Computed values

Experiment gives OsO2 (P42/mnm) at ambient pressure a volume of 10.75 Å³/atom (diffraction). Within PBE, OsO₂ [#136] (under 15 GPa) is found to have a volume per atom of 10.3 Å³ per atom.
As measured, C (Fd-3m) at ambient pressure has a volume of 5.67 Å³/atom (323 K, diffraction). C [#166] (under 1 GPa) was studied in GFN1-xTB (tight binding), where its volume per atom equals 8.4 Å³ per atom.
Within PBE+SOC, B1 HfC (under 8 GPa) is found to have a volume per atom of 12.1 Å³ per atom.
Within rigid-ion Morse (force field), ordered Mg₀.₅Zn₀.₅O [#187] (+1% isotropic strain within the (0001) plane) is found to have a volume per atom of 11.2 Å³ per atom.
As measured, unstrained Si (Fd-3m) has a volume of 20.02 Å³/atom (298 K, diffraction). 2H-Si (+2.4% strain applied along the [112̄0] axis) was studied in GFN1-xTB (tight binding), where its volume per atom equals 22.3 Å³ per atom.
Within PBEsol, AlGa₂P₂Sb [#119] is found to have a volume per atom of 22.8 Å³ per atom.
When Li3Sb (Fm-3m) is measured, the volume is 17.64 Å³/atom (diffraction). Within PBEsol, β-Li₃Sb is found to have a volume per atom of 17.1 Å³ per atom.
When BP (F-43m) at ambient pressure is measured, the volume is 11.68 Å³/atom (diffraction). zinc-blende BP (under 5 GPa) was studied in PBEsol, where its volume per atom equals 11.2 Å³ per atom.
ordered Ta₀.₅Nb₀.₅C [#164] was studied in PBEsol, where its volume per atom equals 11.6 Å³ per atom.
Within PBEsol, spinel ZnIn2O4 [Fd-3m] is found to have a volume per atom of 12.7 Å³ per atom.
AgPt [#141] was studied in PBEsol, where its volume per atom equals 15.7 Å³ per atom.
Within PBEsol, AuCuIn [F-43m] is found to have a volume per atom of 19.6 Å³ per atom.
In the lab, Pt (Fm-3m) shows a volume of 15.08 Å³/atom (diffraction). Within EAM (force field), Pt is found to have a volume per atom of 15.7 Å³ per atom.
Within PBE, MoTiN₂ [#44] is found to have a volume per atom of 9.9 Å³ per atom.
In experiments on SiC (P63mc), the volume is 10.36 Å³/atom (6-layer polytype, diffraction). Within PBEsol, 6H-SiC [#186] (P63mc symmetry prior to optimization) is found to have a volume per atom of 10.4 Å³ per atom.
When Al3Zr (I4/mmm) is measured, the volume is 17.26 Å³/atom (diffraction). Within PET-OMAD-S (machine-learned potential), L12 Al₃Zr is found to have a volume per atom of 16.9 Å³ per atom.
Within PET-OMat-S (machine-learned potential), InTi₂C [#194] (+1% isotropic strain within the (0001) plane) is found to have a volume per atom of 15.5 Å³ per atom.
Within AM05, ordered Si₀.₅Sn₀.₅ [#186] (+2.25% isotropic strain within the (0001) plane) is found to have a volume per atom of 28.0 Å³ per atom.
Experiment gives unstrained PbS (Fm-3m) a volume of 25.86 Å³/atom (120 K, diffraction). Within PBEsol, galena (PbS) [Fm-3m] (+3.6% biaxial strain in the (001) plane) is found to have a volume per atom of 27.4 Å³ per atom.
Experimentally, Ag3In (Pm-3m) has a volume of 17.79 Å³/atom (diffraction). Within PET-MAD-S 1.6 (machine-learned potential), Ag3In [Pmm2] is found to have a volume per atom of 18.5 Å³ per atom.
ordered In₀.₅Al₀.₅P [#115] was studied in GFN1-xTB (tight binding), where its volume per atom equals 23.7 Å³ per atom.
Experimentally, HfB2 (P6/mmm) at ambient pressure has a volume of 9.90 Å³/atom (diffraction). Within PET-MAD-S 1.6 (machine-learned potential), AlB2-type HfB2 [P6/mmm] (at 10 GPa) is found to have a volume per atom of 9.3 Å³ per atom.
In the lab, unstrained Sn (Fd-3m) shows a volume of 34.19 Å³/atom (diffraction). Within PBE, α-Sn [Fd-3m] (+4.5% biaxial strain in the (001) plane) is found to have a volume per atom of 38.5 Å³ per atom.
In experiments on AlAs (F-43m), the volume is 22.67 Å³/atom (diffraction). zinc-blende AlAs [F-43m] was studied in LDA, where its volume per atom equals 22.6 Å³ per atom.